First-principles data

LaZr2F11 in No. 72 by DFT (r2SCAN) → volume per atom 16 Å³ per atom
Cu2ZnSn0.125Ge0.875S4 in I-4, random alloy by DFT (r2SCAN) → volume per atom 19 Å³ per atom
Sr3NiRhO6 in No. 167 by r²SCAN+U → volume per atom 13 Å³ per atom
Ga0.867As0.133P in No. 216, randomly substituted solid solution by DFT (r2SCAN) (remark: The cell didn't keep the structure that is given, since it was strained by 5%, so its values are those of a distorted form) → volume per atom 21 Å³ per atom
Sc6FeTe2 in No. 189 by DFT (r2SCAN) → volume per atom 22 Å³ per atom
C8H8O4Zn in No. 2 by r²SCAN+rVV10 → volume per atom 9 Å³ per atom [lab value: volume = 9.98 Å³/atom (293 K, diffraction)]
TiNiGe in Pnma by DFT (r2SCAN) → volume per atom 14 Å³ per atom
Sr3Cu2Fe2O5S2 in No. 139 by DFT (r2SCAN) → volume per atom 14 Å³ per atom
CaMo0.25Mn0.75O3 in No. 62, randomly substituted solid solution by r²SCAN+U → volume per atom 11 Å³ per atom
BaYAgTe3 in No. 63 by r²SCAN+rVV10 → volume per atom 32 Å³ per atom [lab value: volume = 31.42 Å³/atom (diffraction)]
InP0.889As0.111 in F-43m, random alloy by r²SCAN+rVV10 → volume per atom 26 Å³ per atom
Hg2CdS3 in Cc by r²SCAN+rVV10 → volume per atom 25 Å³ per atom